CoFeMnTi (space group F$\bar{4}$3m)
functional: r2SCAN
remark: doubtful
magnetization M: 1.3 μ_B/atom

HgZnO2 (space group I-42d), In substituting for Hg, 1 in 8
functional: HSE06
calculated largest eigenvalue gap in the neighborhood of the Fermi level: 0.275 eV
calculated HOMO-LUMO gap: 0.000 eV

Al$_{2}$Ir$_{6}$B (space group Fm$\bar{3}$m)
functional: r2SCAN
density of electronic states g(E) within roughly 0.2 eV on either side of the Fermi level: 0.516 states/eV per atom

SnTi$_{2}$, slab cut parallel to the (10$\bar{1}$0) plane, roughly 8 Å in thickness, outermost Sn sites occupied by Pb
functional: PBEsol
E$_{vac}$ − E$_{F}$: 4.2 eV

Cu3Al (space group Pmmn), Ge substituting for Cu (site 1 of 2), 1 in 24
functional: PET-OMat-S (machine-learned potential)
substitution energy: 0.4 eV

VRbN$_{2}$ (space group Fd$\bar{3}$m), As$_\text{N}$ center, 1 in every 16 substituted
functional: r2SCAN+D3(BJ)-ATM
calculated largest eigenvalue gap in the neighborhood of the Fermi level: 0.438 eV
calculated HOMO-LUMO gap: 0.438 eV

MoTa$_{2}$Si$_{2}$ (space group P4/mbm), Ge$_\text{Si}$ center, 1 in every 12 substituted
functional: PBEsol
density of electronic states g(E) within roughly 0.4 eV on either side of the Fermi level: 0.590 states/eV per atom

In5AlP4Sb2 (space group Pmm2), neutral Al-on-Sb antisite, 24-atom cell, from the pure elements
functional: WC
remark: doubtful: it includes the strain energy of another functional's geometry
formation energy E$_{f}$: 1.7 eV

BiSbTe$_{3}$ (space group R3m), two-dimensional crystal, 3-layer stack
functional: HSE03
remark: doubtful
electron affinity (EA): 4.5 eV

TmNiSb (space group F-43m), (110) surface, 6.6 Å film
functional: PBEsol
calculated band gap E$_{g}$: 0.0 eV
experiment: bulk TmNiSb (F-43m): band gap 0.26 eV (polycrystal, 97% dense, Arrhenius fit of the intrinsic resistivity above 750 K)

K2NiF6 (space group Fm-3m), neutral F vacancy, 36-atom cell, from the pure elements
functional: r2SCAN
formation energy E$_{f}$: 2.3 eV

Cs2PtH4 (space group P42/mnm), (100) surface, 12.2 Å film
functional: r2SCAN
VBM depth below vacuum: 4.3 eV